Computed values

compound, symmetry, case, method, remark, computed E_gap [eV], expt.
trigonal ZnHgSSe, P3m1, "(112̄0) slab, 6.2 Å film", DFT (PBE), -, 1.63, -
Mg2PdZn, P4/mmm, "(110) surface, 4.5 Å film", DFT (PBEsol), -, 0.00, -
Nowotny–Juza LiMgAs, -, -, HSE06@PBE, -, 1.97, -
rhombohedral Ga₂Al₃As₄Sb, R3m, -, PBE+D3(BJ), doubtful: the gap is so narrow that the bands may be crossed or inverted, 0.08, -
rhombohedral MoSTe, R3m, "2D form, 4 layers", r2SCAN meta-GGA, -, 0.00, -
orthorhombic platinum germanide (PtGe₂), Pnnm, "(100) slab, 8.6 Å film", DFT (PBE), -, 0.00, "bulk PtGe2 (Pnnm): band gap = 0 eV (metallic, no gap)"
tetragonal potassium lanthanum tin oxide (KLaSn₂O₆), P4/mmm, -, HSE06 hybrid DFT, -, 2.62, -
gamma-GaSe, R3m, "sheet, 2 layers", HSE06@PBE, -, 2.36, "GaSe (R3m): band gap = 3.5 eV (film, doped, 1 layer, 77 K, Scanning tunnelling spectroscopy)"
tetragonal tin lead oxide (SnPb₃O₄), I4mm, "2D form, 1 layer", HSE06@PBE, -, 3.33, -
2H-MoTe₂, P6₃/mmc, "2D form, 2 layers", rev-vdW-DF2, -, 0.92, "MoTe2 (2H, P63/mmc): optical gap = 0.96 eV (few layers, film, 3 layers, 8 K, FTIR transmittance)"
BiSbAsPO8, Pm, -, HSE06 hybrid DFT, -, 4.66, -
orthorhombic tantalum oxide (Ta₂O₅), Pmmn, -, HSEsol, -, 3.73, Ta2O5 (phase not stated): band gap = 3.9 eV
trigonal intermetallic PtNiAl₃, P3m1, "(112̄0) slab, 8.3 Å film", DFT (PBEsol), -, 0.00, -
monoclinic Ge₂Sb₂Te₅, Cm, "(010) slab, 6.0 Å film", DFT (PBEsol), -, 0.45, "Ge2Sb2Te5 (hexagonal): optical gap = 0.5 eV (degenerate p-type, Burstein-Moss shifted)"
hexagonal MoSeTe, P6₃mc, "2D form, 2 layers", HSE06@PBE, -, 1.24, -
aurivilliusite (Hg₂OI), -, -, PBE+D3(BJ), -, 0.83, -
cubic GaAs, -, "(110) slab, 8.1 Å film", HSE06@PBE, -, 1.67, "bulk GaAs (F-43m): band gap = 1.42 eV (300 K, bulk)"
ThCr2Si2-type BaCo₂As₂, -, "(101) slab, 7.6 Å film", DFT-LDA, -, 0.00, "bulk BaCo2As2 (I4/mmm): band gap = 0 eV (a metal, no gap)"
orthorhombic ZnSb, -, "(001) slab, 12.1 Å film", HSE06@PBE, -, 0.72, "bulk ZnSb (orthorhombic, Pbca): band gap = 0.5 eV (indirect)"
Hf3ZrS8, P2/m, "sheet, 1 layer", HSE06@PBE, -, 2.08, -
orthorhombic BaF₂, Pnma, -, HSE03, -, 8.70, "BaF2 (phase not stated): band gap = 10.75 eV (4.2 K, direct, from n = 1, 2 exciton series extrapolation, exciton series in ε2)"
orthorhombic Sn₂S₃Se, Pmn2₁, "2D form, 2 layers", HSE06@PBE, -, 1.66, -
α-cristobalite SiO₂, P4₁2₁2, "(001) slab, 6.8 Å film", DFT-LDA, -, 3.62, "bulk SiO2 (hexagonal, P3121): band gap = 8.9 eV (direct)"
rhombohedral intermetallic RuNi, R3̄m, "(101̄0) slab, 6.0 Å film", DFT-LDA, -, 0.00, -
monoclinic lithium niobium oxide (LiNbO₃), C2/m, -, HSE06@PBE, -, 5.55, "LiNbO3 (ferroelectric, R3c): optical gap = 3.78 eV (direct, optical absorption)"
hexagonal Na3Sb, P63/mmc, -, PBE0@PBE, -, 1.60, "band gap = 1.1 eV (hexagonal, n-type photocathode)"
HfSiO4, I41/amd, -, DFT (PBEsol), -, 5.16, HfSiO4 (amorphous): band gap = 6.0 eV
ZrSnSe2Te2, Pm, "sheet, 2 layers", r2SCAN meta-GGA, -, 0.00, -
monoclinic GeSiO₄, P2₁, "(001) slab, 14.1 Å film", r2SCAN meta-GGA, -, 3.49, -
TiO₂-II, -, "(100) slab, 9.1 Å film", DFT (PBE), -, 2.40, "TiO2 (Pbcn): optical gap = 3.18 eV (nanostructure, roughly, taken as an indirect gap, at an unstated temperature, by EELS and diffuse reflectance, on a nanocrystalline powder)"
rhombohedral gallium lanthanum yttrium oxide (Ga₂LaYO₆), R32, -, HSEsol, -, 5.57, -
orthorhombic tungsten molybdenum oxide (WMoO₆), Amm2, -, DFT-LDA, doubtful: the gap is so narrow that the bands may be crossed or inverted, 0.02, -